When LaInO3 (Pnma) is measured, the volume is 13.97 Å³/atom (295 K, diffraction). With AM05, we obtain for orthorhombic lanthanum indium oxide in #62 a volume of 14 Å³/atom.
In experiments on BeI2 (I41/acd), a = 12.19, c = 21.325 Å (diffraction). Calculations on beta-beryllium diiodide with rev-vdW-DF2 yield a lattice constant a of 12.072 Å and a lattice constant c of 21.503 Å.
When LiIO3 (P63) is measured, the refractive index is 1.883 (hexagonal, at 633 nm) and the size of the birefringence is 0.1406 (α, single crystal, at 1060 nm). With revPBE+D3, we obtain for LiIO3 in P63 (remark: of the electrons alone, at long wavelengths) a refractive index of 1.99 and a birefringence of 0.134.
In the lab, Na2Ga2GeS6 (Fdd2) shows a volume of 23.31 Å³/atom (293 K, diffraction). With revPBE+D3, we obtain for Na2Ga2GeS6 in #43 a volume of 23 Å³/atom.
In experiments on Bi2Te3 (R-3m), the formation enthalpy is -78.7 kJ/mol (hexagonal, 298 K). With PET-OMat (a learned potential that was trained on PBE), at its own relaxed structure and not DFT's, we obtain for alpha-bismuth(III) telluride an energy of formation of -0.2 eV/atom.
In the lab, GaS (P63/mmc) shows a = 3.59 Å. Calculations on beta-GaS in P63/mmc with revPBE (remark: it relaxed far from the starting structure) yield a lattice constant a of 3.663 Å and a lattice constant c of 20.670 Å.
Experimentally, ZnGeP2 (I-42d) has a = 5.46, c = 10.75 Å (CuFeS2 type). With vdW-DF3-opt2, we obtain for chalcopyrite-type ZGP a lattice constant a of 5.464 Å and a lattice constant c of 10.772 Å.
With HSEsol, we obtain for OsO2 in P42/mnm (remark: in its own antiferromagnetic order) a net moment of 0.0 μB/atom.
Measurements on CdF2 (Fm-3m) find an electronic permittivity of 2.4 (fluorite, 80 K). With HSE06+D3, we obtain for cubic cadmium(II) fluoride an electronic permittivity of 2.51.
As measured, AgAsSe2 (rocksalt (B1), Fm-3m) has a band gap of 0.9 eV. With PBEsol-1/2, we obtain for AgAsSe2 in #166 (at the r2SCAN geometry) a theoretical least direct gap of 1.69 eV.
When MgAl2O4 (Fd-3m) is measured, the C44 is 153 GPa (spinel, single crystal). With SCAN, we obtain for magnesium aluminum oxide spinel in #227 an elastic constant C33 of 291 GPa, an elastic constant C44 of 156 GPa and an elastic constant C66 of 156 GPa.
Calculations on LuNiC2 in #38 with optB88-vdW yield an energy of formation of -0.4 eV/atom.